Simulation summary

Pd₄Ni₂Ge₂Si(010) (space group Amm2), 5.4 Å film
functional: r2SCAN
surface energy γ: 1.67 J m⁻²

Sr₄ZnIn, (110)-oriented film, about 8 Å thick, with Cd for the outermost In
functional: HSE12+SOC
calculated E_gap: 0.00 eV

Ca₂AuGe₂(010) (space group C2/m), 4.4 Å film
functional: r2SCAN+SOC
electronic density of states near the Fermi level (within about 0.2 eV): 0.576 states/eV per atom

Ag₃CuCo₂Sn₂ (space group R3̄m), neutral Cu antisite on the Co site (CuCo), 32-atom cell
functional: HISS
remark: doubtful
total magnetization of the cell: 12.45 μ_B
maximum local spin moment: 1.926 μ_B

BaSr2SnO (space group P4/mmm)
functional: AM05
compression modulus: 45 GPa

LaHfRh₂(110) (space group P4/mmm), 6.9 Å film
functional: r2SCAN+SOC
electronic density of states near the Fermi level (within about 0.2 eV): 0.695 states/eV per atom

CdHg₆Te₇ (space group Cm), substitutional As on the Te site (AsTe) (site 6 of 7), 1 in 21
functional: r2SCAN
ΔE_sub: 0.97 eV

FeGa₂Al₆ (space group P6̄2m)
functional: r2SCAN
enthalpy of formation: -0.05 eV atom⁻¹

BaSrBiF₂(100) (space group I4mm), 6.2 Å film
functional: PBEsol
surface energy γ: 0.55 J m⁻²

calcium tellurate (CaTeO₄) (space group I4₁/a)
functional: r2SCAN
lattice parameter a: 5.269 Å
unit-cell edge length c: 11.41 Å

BaPd2InGe (space group P4/nmm), (100) surface, 9.0 Å film
functional: r2SCAN
average nearest-neighbor distance ⟨dNN⟩: 2.711 Å
extent of the slab's atomic coordinates along the surface normal: 7.003 Å
minimum interatomic distance: 2.446 Å

Co₂NiAl(100) (space group I4̄m2), 5.4 Å film
functional: PBEsol
magnetic moment per atom: 0.72 Bohr magnetons per atom

CaAgCu4 (space group I-4m2)
functional: HSE06
elastic stiffness constant C33: 110.8 GPa
elastic stiffness constant C44: 28.20 GPa
Poisson's ratio (Hill): 0.354
longitudinal acoustic velocity (polycrystalline average): 4.026 km/s
transverse elastic wave velocity in the polycrystal: 1.913 km/s
Debye temperature derived from elastic moduli: 255.6 K

MgHN (space group Ama2)
functional: WC
remark: doubtful: it includes the strain energy of another functional's geometry
enthalpy of formation: -0.67 eV atom⁻¹

L12 TiPt₃ (space group Pm3̄m), substitutional Ge on the Pt site (GePt), 1 in 24
functional: PBEsol
ΔE_sub: 1.86 eV

ordered Ga₁.₅Al₁.₅N₂P (space group P3m1)
functional: HSE06
electronic density of states near the Fermi level (within about 0.4 eV): 0.027 states/eV per atom

YRuAl11 (space group C2/m), Sr substituting for Y, 1 in 4
functional: HISS
electronic density of states near the Fermi level (within about 0.4 eV): 0.319 states/eV per atom

L12 PdCu₃ (space group Pm3̄m)
functional: MS-B86bl
electronic density of states near the Fermi level (within about 0.4 eV): 0.420 states/eV per atom

ordered Ga₀.₂₅Al₀.₇₅P₀.₅As₀.₅ (space group P3m1)
functional: r2SCAN
lattice parameter a: 3.931 Å
unit-cell edge length c: 12.94 Å

Pt₅SiBi (space group P4/mmm), neutral Pt antisite on the Bi site (PtBi), 28-atom cell
functional: rMS-RPBEl
remark: doubtful: the average over energy may be far from the value at the Fermi level itself, and can even change the other way
electronic density of states near the Fermi level (within about 0.4 eV): 0.499 states/eV per atom

B₇P₄AsSb₂ (space group Cm), neutral vacancy on the B sublattice (VB) (site 5 of 7), 28-atom cell, from the pure elements
functional: r2SCAN
remark: doubtful
ΔEf: 1.89 eV

BaNiAuP(101) (space group P4/nmm), 7.3 Å film
functional: r2SCAN
E_vac − EF: 3.66 eV

Sr₂CN₂F₂(112̄0) (space group P3̄m1), 8.0 Å film
functional: GAM
conduction band minimum below the vacuum level: 1.26 eV

BiSb₃Te₆ (space group P2₁/m)
functional: HISS
calculated E_gap: 0.64 eV
observed: BiSb3Te6 (alloy, R-3m): band gap = 0.17 eV (FTIR absorption edge)